Computed values

| Formula | Symmetry | Case | Theory | Mean atomic volume [Å³/atom] | expt. |
|---|---|---|---|---|---|
| zincblende gallium arsenide | F-43m | - | LDA | 22.3 | volume = 22.59 Å³/atom (diffraction) |
| rhombohedral In5PAs2Sb2 | R3m | under biaxial strain of +3% in the (0001) plane | PBE | 33.0 | - |
| tetragonal RuCo2PdSi8 | P4/mmm | P = 2 GPa | PET-OMAD-S (machine-learned potential) | 13.6 | - |
| Fe2W Laves phase | - | - | EAM (force field) | 12.8 | - |